[LDA] rock-salt PbTe: longitudinal speed of sound in a polycrystal = 3.230 km/s, transverse speed of sound in a polycrystal = 1.895 km/s, elastic Debye temperature = 196.9 K [observed: longitudinal speed of sound = 2910 m/s (rock-salt, ultrasonic), transverse speed of sound = 1559 m/s, or 1.559 km/s, Debye temperature = 130 K (rock salt, 300 K)]
[LDA] NiCo3Si8 (space group Pm-3m, cubic), neutral V_Co defect, 24-atom cell: density of states within about 0.4 eV of the Fermi level = 0.272 states/eV per atom
[HSE06@PBE] NbKS2 (space group P63/mmc, hexagonal), (11-20) slab, 6.8 Å film (remark: doubtful: the step to a band edge, which was taken from another method's bands, may not hold here): ionization potential = 2.5 eV
[PBE] beta-Si3N4, S_N defect (site 1 of 2), 1 in 24: net spin moment of the cell = 1 μB, largest spin moment on one atom = 0.039 μB
[HSE06] zinc-blende InSb, (110) slab, 9.4 Å film: electron affinity = 3.7 eV [observed: electron affinity = 4.59 eV (single crystal, (110) face, photoelectric threshold minus gap)]
[PBE] WReO6 (space group P4/mmm), V substituting for Re, 1 in 4: density of states within about 0.4 eV of the Fermi level = 0.127 states/eV per atom
[PBEsol] SiO2 (space group Cc, monoclinic), (010) slab, 13.1 Å film: electron affinity = 4.9 eV [observed: SiO2 (amorphous): electron affinity = 0.9 eV (298 K)]
[LDA] SnGeSiN4 (space group Imma, orthorhombic), Al_Ge defect, 1 in 4 (remark: doubtful: it includes the strain energy of another functional's geometry): substitution energy = -1.1 eV
[HSE06@PBE] Ba2AlNbO6 (space group P4/mmm): calculated band gap = 2.4 eV
[PBE] InZnScO4 (space group R3m, rhombohedral), (11-20) slab, 8.5 Å film: electron affinity = 3.1 eV
[PBEsol] WGeSi (space group Cmmm, orthorhombic), (010) slab, 12.0 Å film (remark: doubtful): density of states within about 0.2 eV of the Fermi level = 0.469 states/eV per atom
[LDA] MoW2GeSi5 (space group Fmm2, orthorhombic): density of states within about 0.4 eV of the Fermi level = 0.144 states/eV per atom
[PBEsol+D3(BJ)] Zn3Mg2O5 (space group R3m, rhombohedral), Al_Zn defect (site 3 of 3), 11.1% Al: calculated widest gap near the Fermi level = 1.339 eV, calculated gap between filled and empty levels = 0.000 eV [observed: Zn0.6Mg0.4O (alloy, wurtzite, P63mc): optical gap = 4.35 eV (film, 298 K, approximate, excitonic absorption edge, barrier layers, optical transmittance)]
[PBE] TaSi5C6 (space group P3m1), neutral Si vacancy (site 2 of 5), 48-atom cell: density of states within about 0.4 eV of the Fermi level = 0.206 states/eV per atom
[MACE-MPA-0 (machine-learned potential)] Li4Ag2InBi (space group R3m), (11-20) surface, 4.6 Å film: surface energy = 0.5 J/m2
[HSE06@PBE] orthorhombic GeS, free-standing 2D crystal, 1 layer: calculated band gap = 2.5 eV [observed: GeS (Pnma): band gap = 1.6 eV (nanostructure, 60 layers, absorption edge)]